First-principles data

According to DFT-r2SCAN, Mg2PdSb (F-43m) has a computed band gap of 0.00 eV. At the r2SCAN+rVV10 level, CaAlSnH (P3m1) shows a net magnetic moment of 0.00 μB per atom. According to DFT-r2SCAN, LiBF4 (Cmcm) has a net magnetic moment of 0.00 μB per atom. At the DFT-r2SCAN level, Sc16O21 (P-1) shows a volume of 12.9 Å³ per atom. According to r2SCAN+rVV10, ordered Cs1.5Na1.5As (R-3m) has a formation energy of -0.47 eV per atom. At the DFT-r2SCAN level, Cs2Ba2SnTe (Pmc2_1) (spin polarisation off) shows a volume of 50.1 Å³ per atom. According to r2SCAN+rVV10, Cs2TiOF4 (Pna2_1) has a volume of 18.6 Å³ per atom. According to r2SCAN+U, ZnMn2O3 (Imm2) has a largest atomic moment of 3.99 μB, a magnetisation of 0.00 T and a lead of parallel spins over the best other order of -125 meV per magnetic atom. According to DFT-r2SCAN, TaAu2 (I4/mmm) has a net magnetic moment of 0.00 μB per atom. At the DFT-r2SCAN level, NaSbF6 (R-3) shows an electronic permittivity of 1.86, a lowest optical vibration at Γ of 77 cm⁻¹ and a highest vibration at Γ, with the longitudinal shift of 700 cm⁻¹. According to DFT-r2SCAN, RhCuH2 (R-3m) has a density of 8.19 g/cm³, an energy above competing phases of 64 meV/atom, a cohesive energy of 3.46 eV/atom and a states at Fermi level of 0.24 per eV per atom. At the DFT-r2SCAN level, CsZn(CO3)F (P3) shows a formation energy of -1.97 eV per atom. At the r2SCAN, for the best-conducting or the mean polarisation level, Mg3Pt3Ge2Sb (I-4m2) shows an energy of the lowest plasmon for the best-conducting or the mean polarisation of 16.18 eV. According to DFT-HSE06, molybdomenite (PbSeO3) has a computed least direct gap of 4.06 eV, a computed band gap with spin-orbit coupling of 3.76 eV, a density of 6.76 g/cm³ and an energy above competing phases of 12 meV/atom. Measurements on it find a band gap of 3.17 eV and a density of 7 g/cm³ (monoclinic, 298 K). At the r2SCAN+D3 level, ordered BiI0.5Cl0.5 (C2/m) shows a net magnetic moment of 0.00 μB per atom. According to DFT-r2SCAN, ThRu3Si2 (P6/mmm) has a volume of 16.4 Å³ per atom. According to DFT-PBE, Li6PCl3 (P3m1) has a formation energy of -1.37 eV per atom. At the DFT-r2SCAN level, NaSb3O4I2 (P1) shows a formation energy of -1.24 eV per atom. According to r2SCAN+rVV10, ordered Ba2Cd0.5Zn0.5As2 (I222) has a hole mass in the heaviest direction of 1.46 mₑ, a holes' distance to the next band at their edge of 0.05 eV, an electrons' least distance to the next band, among the states near their edge of 0.07 eV, a holes' least distance to the next band, among the states near their edge of 0.00 eV, a mean mass of the heavier carrier of 0.67 mₑ and a contrast between the electrons' and the holes' directions of 2.1. According to r2SCAN+rVV10, BaPt(CN)4 (P4/mmm) has a volume of 21.0 Å³ per atom. According to DFT-r2SCAN, KTi2OTe2 (P4/mmm) has a formation energy of -1.67 eV per atom. According to DFT-r2SCAN, TiSe3 (Pmmn) (temperature: 600, doping: 21) has a two-signed Seebeck coefficient at 600 K of 85 μV/K. According to r2SCAN+rVV10, CaInTeI2 (P-3m1) has a computed band gap of 1.40 eV. According to DFT-r2SCAN, Sc3Ir3SnP2 (P-6) has a volume of 16.3 Å³ per atom. According to r2SCAN+U, LiCrO2 (P4/mmm) has a net magnetic moment of 0.00 μB per atom. According to DFT-r2SCAN, ErScO3 (R-3) has an electronic permittivity of 4.11, a lowest optical vibration at Γ of 129 cm⁻¹, a highest vibration at Γ, with the longitudinal shift of 673 cm⁻¹ and a mean frequency of the polar vibrations of 291 cm⁻¹. At the DFT-r2SCAN level, ThRu2Si2 (I4/mmm) shows a lowest plasma frequency of any direction of 3.59 eV, a highest plasma frequency of any direction of 5.92 eV, a root-mean-square Fermi velocity of 5.51 10⁵ m/s, a resistivity times mean free path of 14.3 10⁻¹⁶ Ω m², a resistivity times mean free path, along the best axis of 9.0 10⁻¹⁶ Ω m² and a resistivity times mean free path, along the worst axis of 20.2 10⁻¹⁶ Ω m². At the DFT-PBE level, FeNiP4 (P2_1) shows a density of 4.94 g/cm³, an energy above competing phases of 20 meV/atom and a cohesive energy of 4.40 eV/atom. At the DFT-r2SCAN level, Ag2HgI4 (P21) shows a volume of 38.9 Å³ per atom. Measurements on Ag2HgI4 (I-4) find a volume of 36.01 Å³/atom (diffraction). At the r2SCAN+rVV10 level, Cs2KAlP2 (Ibam) shows a bulk modulus of 20 GPa. According to DFT-r2SCAN, Ca2MgPd3 (R-3m) has a resistivity at 300 K of a square wire 8 nm wide in r2SCAN of 21.2 μΩ cm. At the r2SCAN+D4 level, Ti2O3(C2O4) (C2/m) shows a volume of 17.7 Å³ per atom.